crystal	space group	experimental value	method	remark	B<sub>0</sub> [GPa]
BaSnS3	Cmcm	-	r2SCAN	doubtful: the cell is unstable against strain in DFT	59
In<sub>3</sub>GaP<sub>3</sub>Bi	Cm, #8	-	PBEsol	-	57
Ru3AgCu4	P2/m	-	PET-OMat-S (machine-learned potential)	-	176
fcc platinum	-	bulk modulus 280.1 GPa (single crystal, adiabatic)	rev-vdW-DF2	-	263
IrSF	P3m1	-	HSE06+D3	-	52
HfTi2PdNi3P4	Pm	-	MACE-MPA-0 (machine-learned potential)	-	139
Ba2Zn7Al	P-4m2	-	PET-OMat-S (machine-learned potential)	-	39
Li<sub>2</sub>AlBSe<sub>4</sub>	I-4, #82	-	r2SCAN	-	48